Computed values

DFT (LDA) predicts that La2Al2Se (R-3m) has a volume of 25.2 Å³/atom. GFN1-xTB (tight binding) gives PbSi4C5 (No. 119) a volume of 12.3 Å³/atom. DFT-PBEsol gives Sc3Cu3SiGe2 (No. 189) a volume of 15.5 Å³/atom. DFT-r2SCAN predicts that Mg3Hg5S5Te3 (No. 156) has a volume of 28.3 Å³/atom. DFT-r2SCAN gives YScN2 (C2/m) a volume of 13.1 Å³/atom. DFT-PBEsol predicts that CsRbPb2Br6 (No. 31) has a volume of 35.7 Å³/atom. DFT-r2SCAN predicts that silicon disulfide (SiS2) (No. 140) has a volume of 18.2 Å³/atom. In experiments on SiS2 (I-42d), the volume is 21.34 Å³/atom (diffraction). DFT-HSE06 gives YRhAuIn (Pmmm) a volume of 19.6 Å³/atom. DFT (LDA) predicts that beryllium oxide (BeO) (No. 223) has a volume of 8.1 Å³/atom. Experimentally, BeO (P63mc) has a volume of 6.90 Å³/atom (diffraction). HISS gives Al4Si (I4/m) a volume of 15.5 Å³/atom. DFT (LDA) gives Nb2Os3Sn2 (R3m) a volume of 17.5 Å³/atom. SevenNet-l3i5 (machine-learned potential) predicts that GdYMn2Fe2Si4 (No. 21) has a volume of 15.5 Å³/atom.